DFT results

formula  symmetry  case  method  mean atomic volume [Å^3/atom]  measured
B2 Ba1 Se4  I422  -  PBE  25.3  -
B2 O3  Cc  -  HSE06  12.3  B2 O3 (P3121): volume = 9.05 Å³/atom (diffraction)
magnesium chromium molybdenum oxide MgCr2MoO6  R3  -  r2SCAN+rVV10  10.1  -
Li1 O4 Sb1 Si1  P1  -  r2SCAN+U  13.3  -
Ag2 Be1 O4 Si1  I-4  -  r²SCAN  11.1  -
scandium tungsten oxide ScWO4  P-1  -  r2SCANh  11.4  -
B1 Be2 F3 H4  C2  -  r2SCAN+rVV10  9.7  -
Cs1 Sb1 Te3  P2_1/c  -  r2SCAN+rVV10  39.8  -
P4 Pb3 S15 Tl4  P1  -  r²SCAN  27.7  -
silver manganese oxide Ag5Mn4O10  P1  -  r2SCAN+U  12.3  -
cubic RbSnBr3  -  -  HSEsol  38.1  -
Be1 Sb2 Si1 Zr2  P-4m2  -  r²SCAN  20.4  -
ZrTi2Be2B2  Cmmm  -  r²SCAN  11.8  -
Al2 Cd1 S3 Se1  P1  -  r²SCAN  23.6  -
LiTaWO6  P-421m  -  r²SCAN  11.4  -
lithium lutetium phosphide Li6LuP3  P-3m1  -  r²SCAN  15.6  -
C1 K2 N2  C2/m  -  PBEsol  17.6  -
strontium palladium indium fluoride SrPdInF  P4/nmm  -  r²SCAN  21.6  -
cobalt oxide CoO2  Pnnm  -  r²SCAN  8.4  CoO2 (Cm): volume = 10.12 Å³/atom (diffraction)
rubidium silver tin selenide Rb2Ag2SnSe4  Ibam  -  r2SCAN+rVV10  28.8  -
Ge1 Te4 Zr1  Cmc2_1  -  r2SCAN+rVV10  30.0  volume = 29.04 Å³/atom (150 K, diffraction)
LuTaO4  Cmcm  -  PBE  16.2  LuTaO4 (P2/c): volume = 11.92 Å³/atom (diffraction)
LiNdMg2 intermetallic  Fm-3m  -  r²SCAN  25.4  -
lanthanum rhodium germanide LaRh6Ge4  P-6m2  -  r²SCAN  15.7  -
cesium palladium thorium chloride CsPdThCl7  Pm  -  r2SCAN+rVV10  30.0  -
barium copper antimonide BaCu2Sb2  I4/mmm  -  r²SCAN  24.2  -
C4O2S4  P21/c  -  r2SCAN+D4  16.8  volume = 17.27 Å³/atom (293 K, diffraction)
potassium platinum beryllium arsenide KPt4BeAs2  P4/mmm  -  r²SCAN  18.8  -
cobalt niobium silicide Co2NbSi  I4/mmm  treated as non-magnetic  r²SCAN  12.3  -
B3 H1 Li1 Nb1  Imma  treated as non-magnetic  r²SCAN  9.3  -
sodium iron copper arsenide Na2FeCuAs2  Ibam  -  r2SCAN+rVV10  18.5  -
iron tin fluoride FeSnF6  P-1  -  r2SCAN+U  13.7  FeSnF6 (R-3): volume = 14.09 Å³/atom (diffraction)